Simulation summary

formula & space group & system & functional & remark & result & measured \\
\hline
(100)-oriented Ag2S3 surface & Fdd2 & t_film = 15.0 Å & HISS & - & CBM depth below vacuum 4.02 eV & - \\
ZnCN2 (zinc cyanamide) & C2 & - & HSE06 hybrid DFT & - & calculated max. energy gap near EF 4.861 eV; calculated ε(lowest unoccupied) − ε(highest occupied) 4.861 eV & ZnCN2 (I-42d): band gap 4.32 eV (indirect gap) \\
(001)-oriented Pt3Cu4 surface & I4/mmm & t_film = 12.1 Å & r2SCAN meta-GGA & - & workfunction 5.68 eV & - \\
Rb2CoF6 & Fm-3m & - & PBEsol+SOC & - & average DOS within approximately ±0.4 eV of the Fermi level 0.478 states/eV per atom; maximum local spin moment 0.808 μB; magnitude of the largest atomic orbital magnetic moment 0.226 μB & - \\
Ba2V3O9 & P21 & Ge substituting for O (site 7 of 9), 1 in 18 & r2SCAN+rVV10 & doubtful & total magnetization of the cell 2 μB; maximum local spin moment 1.326 μB & - \\
Ba3Cr2S6 & R-3c & neutral Ba vacancy, 44-atom cell & r2SCAN+rVV10 & not the ground state & total magnetization of the cell 22 μB; maximum local spin moment 2.903 μB & - \\
(010)-oriented monoclinic Cu2SiS3 surface & - & t_film = 11.0 Å & HSEsol & - & calculated min. direct gap 2.072 eV & bulk Cu2SiS3 (Cc): band gap 2.56 eV (powder) \\
Ti2PtAl3 & Cmmm & - & r2SCAN+SOC & - & average DOS within approximately ±0.2 eV of the Fermi level 0.612 states/eV per atom & - \\
(10-10)-oriented FeGa2Al6 surface & P-62m & t_film = 6.1 Å & DFT (PBEsol) & - & workfunction 4.40 eV & - \\
In5Al3As8 & R3m & S substituting for As (site 3 of 8), 1 in 24 & DFT (PBEsol) & doubtful: it relaxed to a cell whose proportions differ from the given one's by over 8% & calculated ε(lowest unoccupied) − ε(highest occupied) 0.000 eV & - \\
Mg3Au12In & P4/mmm & point defect Au_Mg[0] (site 1 of 2), 32-site supercell, all Δμ = 0 relative to the elemental phases & SG4 & doubtful: it includes the strain energy of another functional's geometry & formation energy 1.51 eV & - \\
Sc2CoSi2 & C2/m & neutral Sc vacancy (10-fold site), 30-atom cell, from the pure elements & r2SCAN meta-GGA & - & formation energy 3.72 eV & - \\